First-principles data

With AM05, we obtain for CuO7S2 in P-1 (constrained to the CdS2O7 lattice) (remark: doubtful: a missing or small moment may come from starting with too little spin, or none) a largest single-site spin moment (m_max) of 0.001 μ_B.
With SCAN, we obtain for hcp Nb in P63/mmc a N(E) within ~0.2 eV of EF of 1.335 states/eV per atom and an average Fermi velocity of 5.044 10⁵ m/s.
With MACE-MPA-0 (machine-learned potential), we obtain for AgCuO4P2 in P1 a bulk modulus B0 of 44 GPa.
Calculations on C4Hf5O in Immm with hybrid DFT (HSE06) yield an atomic volume of 12.4 Å³ per atom.
With PET-OMat-S (machine-learned potential), we obtain for GeS2 in Pa-3 (remark: doubtful: it includes the strain energy of another functional's geometry) an E − E(P3121) of 325.7 meV atom⁻¹.
With PET-OMAD-S (machine-learned potential), we obtain for Cu2Ge3 in P6_3/mmc (remark: without LO-TO splitting) an ω_max(Γ) of 241 cm^-1.
Calculations on CdCu2SiTe4 in Aem2 with DFT (LDA) yield a heat of formation of -0.05 eV/atom.
Calculations on LuPtSi in I41md with MACE-MPA-0 (machine-learned potential) yield a lowest ω_opt(Γ) (< 0 if imaginary) of 65.21 cm^-1.
With r2SCAN+D3(BJ)-ATM, we obtain for La2Mg2NSb2 in I4/mmm a N(E) within ~0.2 eV of EF of 0.322 states/eV per atom.
Calculations on S2Si in Pa-3 with HSE06+D3(BJ) (remark: doubtful: it includes the strain energy of another functional's geometry) yield an E − E(P6322) of 90.80 meV atom⁻¹.
Calculations on Co6Fe4Pd5Pt in P-1 with DFT-PBEsol yield a calculated density of 10.86 g/cm^3.
With PET-OMAD-S (machine-learned potential), we obtain for CdZn2SeTe2 in P3m1 (remark: without LO-TO splitting) an ω_max(Γ) of 195 cm^-1.
With hybrid DFT (HSE06), we obtain for GaIn3S3Te in Pm (biaxially strained by +0.5% in the (001) plane) a calculated smallest direct gap of 2.052 eV.
Calculations on BPt4U in P6/mmm (biaxially strained by +0.5% in the (11-20) plane) with DFT-PBEsol yield a N(E) within ~0.4 eV of EF of 1.421 states/eV per atom, a near-EF spin polarization of 74.79 %, a largest single-site spin moment (m_max) of 2.058 μ_B, a strain energy Es of 0.718 meV atom⁻¹ and a mean in-plane normal stress in the tension-positive convention of 1.680 GPa.
Calculations on CN2Na2 in C2/m (biaxially strained by +1% in the (001) plane) with hybrid DFT (HSE06) yield an atomic volume of 13.3 Å³ per atom.
With SevenNet-l3i5 (machine-learned potential), we obtain for NbRu3 in I4/mmm (-3.6% uniaxial strain along [001]) a strain energy Es of 3.151 meV atom⁻¹ and a uniaxial stress (+ tensile, − compressive) of -1.624 GPa.
With DFT (LDA), we obtain for Ca2H4Pd in I4/mmm an atomic volume of 11.4 Å³ per atom.
Calculations on C8H12O4 in P-1 with TASK (remark: doubtful) yield a mh* (harmonic average over directions) of 2.608 m0.
Calculations on C2H12N12O4 in C2/c (at 1 GPa) with r2SCAN+D3(BJ) yield an electron effective mass m* of 7.28 m0.
With DFT-PBEsol, we obtain for Ga4InSb5 in Imm2 a heat of formation of -0.12 eV/atom.
With DFT (r2SCAN), we obtain for Fe8MnNiPd2 in Pmm2 (remark: doubtful: it includes the strain energy of another functional's geometry) a heat of formation of 0.09 eV/atom.
Calculations on YZn2AlGa in Pma2 with PET-OMat-S (machine-learned potential) yield a heat of formation of -0.41 eV/atom.
With DFT-PBEsol, we obtain for In2Al5P5Sb2 in R3m (+1.5% uniaxial strain along [11-20]) a strain energy Es of 1.561 meV atom⁻¹ and a uniaxial stress (+ tensile, − compressive) of 1.381 GPa.
With mBEEF, we obtain for CrNi10W in Cm a calculated energy gap of 0.00 eV.
Calculations on La3Pd8Y3 in R3 with DFT (r2SCAN) yield a heat of formation of -0.89 eV/atom.
With DFT (r2SCAN), we obtain for PuTe in Pm-3m an atomic volume of 27.9 Å³ per atom. When PuTe (Fm-3m) is measured, the volume is 29.09 Å³/atom (diffraction).
Calculations on GeHfLiRh in F-43m with DFT (LDA) yield a bulk modulus B0 of 165 GPa.
With DFT-PBEsol, we obtain for Co3W in Pm-3n (magnetic ordering: ferromagnetic) an atomic volume of 11.6 Å³ per atom. When Co3W (P63/mmc) is measured, the volume is 11.69 Å³/atom (diffraction).
With SevenNet-l3i5 (machine-learned potential), we obtain for As2Ba4NPZn2 in Pm (biaxially strained by -1.5% in the (001) plane) a strain energy Es of 2.045 meV atom⁻¹ and a mean in-plane normal stress in the tension-positive convention of -0.732 GPa.
With hybrid DFT (HSE06), we obtain for Co8MoNb2Ta in P3m1 a calculated energy gap of 0.00 eV.
Calculations on Ge2Pd4Si2Ti2Zr in Immm with PET-OMat-S (machine-learned potential) yield an arithmetic mean of the Voigt and Reuss shear moduli of 62.55 GPa, an aggregate Young's modulus Y (VRH) of 165.3 GPa, a VRH Poisson's ratio of 0.321, an aggregate compressional wave velocity VP of 5.548 km s⁻¹, a transverse elastic wave velocity in the polycrystal of 2.846 km s⁻¹ and a Debye temperature from elastic wave velocities of 377.3 K.
With DFT-PBEsol, we obtain for Fe5Ga in P4/mmm an elastic modulus C13 of 150.2 GPa, an elastic modulus C33 of 240.5 GPa, an elastic modulus C44 of 121.0 GPa, a largest single-site spin moment (m_max) of 2.277 μ_B and a VRH Poisson's ratio of 0.285.